Computed values

Within r2SCAN+U+rVV10, a (010)-oriented surface of sodium cobalt oxide Na2Co5O10 in P1 is found to have a surface energy of 0.6 J/m2. Within r2SCAN, Li2AgSc3S6 in P31m is found to have a calculated band gap of 2.0 eV. A (331)-oriented surface of intermetallic Sc2CuAu in Fm-3m was studied in r2SCAN, where its work function equals 3.4 eV. Within r2SCAN+rVV10, a (010)-oriented surface of SnTe (tin(II) telluride) in Ama2 is found to have a surface energy of 0.2 J/m2. Within r2SCAN, NaAgAu2Ti2O6 in Cmcm is found to have a formation energy of -2.0 eV/atom. Within r2SCAN, a (102)-oriented surface of Li2O (lithium oxide) in Pnma is found to have a surface energy of 0.9 J/m2. Within r2SCAN, intermetallic Mo31Rh5Al4 in P4/nmm is found to have a formation energy of -0.2 eV/atom. intermetallic NiPt2AgAu in Cmmm was studied in r2SCAN+rVV10, where its density equals 16.72 g/cm³, its energy above competing phases equals 27 meV/atom, its cohesive energy equals 4.90 eV/atom and its states at Fermi level equals 0.49 per eV per atom. When MgTiO3 (hexagonal, R-3) is measured, the density is 4 g/cm³ (approximate). LiNbO3-type magnesium titanate was studied in r2SCAN+U, where its density equals 3.91 g/cm³ and its energy above competing phases equals 22 meV/atom. TbFeAl2 in Cmcm was studied in r2SCAN, where its density equals 6.03 g/cm³, its energy above competing phases equals 113 meV/atom and its states at Fermi level equals 0.56 per eV per atom. Within r2SCAN, a (100)-oriented surface of zinc platinum oxide Zn2PtO4 in P21/m (remark: may be polar) is found to have a surface energy of 1.4 J/m2. CaThC3 in Cmcm was studied in r2SCAN, where its density equals 5.87 g/cm³, its energy above competing phases equals 184 meV/atom, its cohesive energy equals 6.33 eV/atom and its states at Fermi level equals 0.25 per eV per atom. Within the study of adsorption in HSE06 (starting from r2SCAN's structures), a (001)-oriented surface of intermetallic Ti2Al3 in C2/m is found to have an adsorption energy of H by HSE06 of -0.25 eV, an adsorption energy of N by HSE06 of -1.20 eV and an adsorption energy of H less that of N by HSE06 of 0.95 eV. The (100) surface of Cu2HfI6 in P21/c was studied in r2SCAN+rVV10, where its surface energy equals 0.1 J/m2. the cobalt silicide Co3Si in Cmmm was studied in r2SCAN, where its shear modulus equals 95 GPa and its Young's modulus equals 249 GPa. Within HSE06, NH4Mg3AlSi3O10(OH)2 in P21 is found to have a volume of 10 Å³/atom. the lead ruthenium oxide Pb3Ru3O11 in Pn-3 was studied in r2SCAN, where its calculated band gap equals 0.0 eV. Within r2SCAN+U (on a learned potential's structures, which DFT didn't relax again where its forces were small, with any size correction from that potential's own relaxations), Mn3(PO4)2 in P21/c (ion: Cu, by: interstitial, directions: 1) is found to have a migration barrier for interstitial Cu along the easiest path of 1.30 eV. the lanthanum nickel silicide LaNiSi2 in Cmcm was studied in r2SCAN, where its volume equals 18 Å³/atom. Within r2SCAN, Ti2CN in P63/mmc is found to have a net magnetic moment of 0.0 μB/atom. Measurements on Pt3Ge2 (Pnma) find a volume of 15.83 Å³/atom (diffraction). Pt3Ge2 in Pnma was studied in r2SCAN, where its volume equals 16 Å³/atom. GdAg14Cd6GaSn6Te14Se14 in P1 was studied in r2SCAN+rVV10, where its volume equals 30 Å³/atom. PbCu16Be7Ge7SiTe32 in P1 was studied in HSEsol, where its density equals 6.04 g/cm³ and its energy above competing phases equals 21 meV/atom. Within r2SCAN, GaNb5O12 in Cmmm (remark: the magnetic order is undecided) is found to have a net magnetic moment of 0.0 μB/atom.